Calculated properties

- ordered InP<sub>0.25</sub>As<sub>0.75</sub> (space group #12): BEEF-vdW volume 23.7 Å³/atom
- thallium(I) hexafluoroarsenate (space group #166): DFT (LDA) volume 14.0 Å³/atom
- MgY<sub>3</sub>O (space group #221): DFT-PBEsol volume 21.8 Å³/atom
- indium(II) oxide (space group #139): DFT (LDA) volume 17.4 Å³/atom
- HfTaIn<sub>4</sub> (space group #123): r2SCAN-L volume 22.6 Å³/atom
- NiCo<sub>2</sub>Pt (space group #123): DFT (r2SCAN) volume 12.0 Å³/atom
- Ta<sub>8</sub>Hg (space group #139): DFT-PBEsol volume 17.9 Å³/atom
- Zn<sub>6</sub>S<sub>5</sub>Se (space group #25): DFT-PBEsol volume 19.7 Å³/atom
- Mo<sub>3</sub>N (space group #187): hybrid DFT (HSE06) volume 12.9 Å³/atom
- GaAl<sub>2</sub>N<sub>3</sub> (space group #139), -1.6% biaxial strain in the (001) plane: DFT (r2SCAN) volume 8.5 Å³/atom
- niggliite (PtSn), -0.8% biaxial strain in the (11-20) plane: DFT-PBEsol volume 19.9 Å³/atom [experiment: unstrained PtSn (P63/mmc): volume 19.91 Å³/atom (diffraction)]
- NbNi<sub>3</sub> (space group #221): DFT-PBEsol volume 12.0 Å³/atom [experiment: NbNi3 (Pmmn): volume 12.44 Å³/atom (diffraction)]